Calculated properties

ZrSnS2Se2 in C2, no. 5, under uniaxial strain of +3% in the [010] direction by optB88-vdW => calculated band gap 0.9 eV
In6P3As2Sb in P-4m2, no. 115, external pressure of 8 GPa by DFT-PBE => calculated band gap 0.4 eV
CdZn5Se6 (cadmium zinc selenide) in P3m1, no. 156, keeping the CdZn5S6 lattice by PBE+D3 => calculated band gap 1.4 eV [measured: unstrained CdZn5Se6 (alloy, F-43m): band gap = 2.43 eV (295 K, free-exciton photoluminescence)]
HfSiO4 in R-3m, no. 166 by PBE0@PBE => calculated band gap 6.2 eV [measured: HfSiO4 (amorphous): band gap = 6.0 eV]
Li2MgCd in Fm-3m by DFT-PBEsol => calculated band gap 0.0 eV
ordered WS1.25Te0.75 in Pm, no. 6, external pressure of 4 GPa by HSE06@PBE (remark: doubtful: the step to a band edge, which was taken from another method's bands, may not hold here) => calculated band gap 0.8 eV
trigonal Se, external pressure of 4 GPa by DFT (LDA) (remark: doubtful: the gap is so narrow that the bands may be crossed or inverted) => calculated band gap 0.0 eV [measured: Se (P3121) at ambient pressure: band gap = 1.8 eV (0 K)]
ordered AlP0.5As0.5 in R3m, no. 160, +1% equibiaxial strain in (0001) by GW (G₀W₀@PBE) => calculated band gap 2.1 eV
LuSc2N3 (lutetium scandium nitride) in Immm, no. 71, under uniaxial strain of +2.4% in the [001] direction by DFT (r2SCAN) => calculated band gap 0.2 eV
Ga2CS in P3m1, no. 156, +3% biaxial strain in (0001), no Poisson relaxation by PBE+D3 => calculated band gap 0.8 eV
Ti-Zn-Sn compound Ti6ZnSn in P-6m2, no. 187, -1% equibiaxial strain in (11-20) by hybrid DFT (HSE06) => calculated band gap 0.0 eV
SnHfS4 in P-3m1 by DFT (LDA) => calculated band gap 0.7 eV